Computed values

Crystal, Space group, Case, observed, Method, Remark, Result
Zr2SrBaO6, Amm2, -0.75% uniaxial strain along [010], -, PBE0@PBE, -, computed band gap Eg 5.8 eV
MnP-type CrP, -, -4.5% biaxial strain in the (100) plane, unstrained CrP (Pnma): volume = 12.47 Å³/atom (diffraction), PET-OMat-S (machine-learned potential), -, cell volume per atom 12 A^3/atom
CuAgO4, Imma, -, -, MACE-MPA-0 (machine-learned potential), -, E_f 0.0 eV/atom
Zr3Cl4F2, -, 2D sheet, -, PBEsol, -, EA 2.9 eV
demicheleite-(Br) (BiSBr), -, -, -, LDA, -, conduction-band effective mass 0.36 m₀
Nb2Zr2HfN5, I4mm, at 5 GPa, -, BLYP, -, cell volume per atom 12 A^3/atom
Mn2STe, Pm, "+1.5% uniaxial strain along [100], other dimensions held", -, PBE, -, conduction-band effective mass 1.79 m₀
In, R-3m, -, -, r2SCAN, -, density of states within about 0.4 eV of the Fermi energy 0.417 states/eV per atom
SnSi3O8, Immm, -, -, MACE-MPA-0+D3(BJ) (machine-learned potential), -, VRH shear modulus G 154.1 GPa; Hill Young's modulus EH 386.5 GPa; Poisson's ratio νH in the Hill approximation 0.254; longitudinal acoustic velocity (polycrystalline average) 9.614 km s⁻¹; polycrystalline transverse sound velocity 5.520 km s⁻¹; θD^el 875.8 K
Zn3SSeTe, P3m1, -, -, PBEsol, -, computed Eg (direct) 0.364 eV
Al2PSb, R-3m, -, -, PBE, -, E_f -0.1 eV/atom
ZrTiCN, P4/mmm, -, -, SevenNet-0 (machine-learned potential), without LO-TO splitting, highest optical phonon frequency at Γ 511 cm⁻¹
GeSiO4, Fmmm, at 16 GPa, -, rigid-ion Morse (force field), -, cell volume per atom 17 A^3/atom
W3NbS7Se, Pm, "+1.5% uniaxial strain along [010], other dimensions held", -, PBE+D3(BJ), -, "strain energy per atom 2.616 meV/atom; σ (uniaxial, tension positive) 3.188 GPa"
Ge3SiO8, Cmmm, +1% biaxial strain in the (100) plane, -, PBE, -, maximum distance from O to its first-shell neighbors 1.975 Å; (100) out-of-plane strain -0.322 %
Al5Ga3As8, P3m1, -2.4% biaxial strain in the (11-20) plane, -, LDA, -, conduction-band effective mass 0.13 m₀
Pt4Ru, I4/mmm, +0.75% biaxial strain in the (001) plane, -, PBE, -, (001) out-of-plane strain -0.853 %
Al2Ga3InN6, P3m1, -, -, PET-OMAD-S (machine-learned potential), -, bulk modulus K 174 GPa
Zn5AgNi4, P4/mmm, +1.5% uniaxial strain along [110], -, r2SCAN, -, "density of states within about 0.2 eV of the Fermi energy 0.359 states/eV per atom; strain energy per atom 0.804 meV/atom; σ (uniaxial, tension positive) 2.014 GPa"
SnTiSr2O6, Pmm2, on the lattice of Ba2TiSnO6, -, GW (G0W0 from PBE), -, computed band gap Eg 3.3 eV
wurtzite GaSb, P63mc, -, -, PBE, -, cell volume per atom 30 A^3/atom
PbCsI3, Pm-3m, -, -, PBE, -, VRH shear modulus G 7.10 GPa; Hill Young's modulus EH 18.44 GPa; elastic stiffness coefficient c11 35.03 GPa; elastic stiffness coefficient c12 5.37 GPa; elastic stiffness coefficient c44 4.12 GPa
WReSe2Te2, P-6m2, -, -, r2SCAN+rVV10, -, density of states within about 0.2 eV of the Fermi energy 0.374 states/eV per atom
Ga2In5PAs6, R3m, -, -, SevenNet-0 (machine-learned potential), -, VRH shear modulus G 20.98 GPa; Hill Young's modulus EH 54.92 GPa; elastic stiffness coefficient c11 80.76 GPa; elastic stiffness coefficient c12 35.06 GPa; elastic stiffness coefficient c13 30.72 GPa; elastic stiffness coefficient c33 76.38 GPa
Ge2SbGaS5, P3m1, -, -, r2SCAN+rVV10, doubtful: the gap is so narrow that the bands may be inverted, harmonic average of the effective mass of holes over crystal directions 0.473 m₀
HfGeO4, Cmmm, -, -, SevenNet-l3i5 (machine-learned potential), -, VRH shear modulus G 107.5 GPa; Hill Young's modulus EH 275.6 GPa; Poisson's ratio νH in the Hill approximation 0.282; longitudinal acoustic velocity (polycrystalline average) 6.748 km s⁻¹; polycrystalline transverse sound velocity 3.721 km s⁻¹; θD^el 551.3 K
delta-NbN, -, -, "C44 = 117 GPa (295 K, neutron scattering), Poisson's ratio = 0.26 (sound velocity), Debye temperature = 363 K (calorimetric, heat capacity); NbN (hexagonal epsilon-NbN, P63/mmc): longitudinal speed of sound = 8.77 km/s (ceramic, 300 K, ultrasonic interferometry), transverse speed of sound = 4.91 km/s (ceramic, 300 K, ultrasonic interferometry)", PBEsol, -, elastic stiffness coefficient c44 83.27 GPa; Poisson's ratio νH in the Hill approximation 0.317; longitudinal acoustic velocity (polycrystalline average) 7.918 km s⁻¹; polycrystalline transverse sound velocity 4.096 km s⁻¹; θD^el 618.8 K
Ga2InAs3, P3m1, -, -, r2SCAN+rVV10, -, cell volume per atom 24 A^3/atom
wurtzite AlAs, P63mc, -, AlAs (F-43m): band gap = 2.16 eV (298 K), r2SCAN, -, computed band gap Eg 2.1 eV
Ga2PtLu, P4/mmm, -, -, PBEsol, -, E_f -0.7 eV/atom
BaB6, Pm-3m, +1.5% biaxial strain in the (111) plane, -, PET-OMat-S (machine-learned potential), -, lowest zone-center optical phonon frequency (negative if imaginary) 173.8 cm⁻¹
TiO2, Fm-3m, on the lattice of HfO2, "unstrained TiO2 (anatase, I41/amd): smallest direct gap = 3.5 eV", LAK, -, computed Eg (direct) 1.883 eV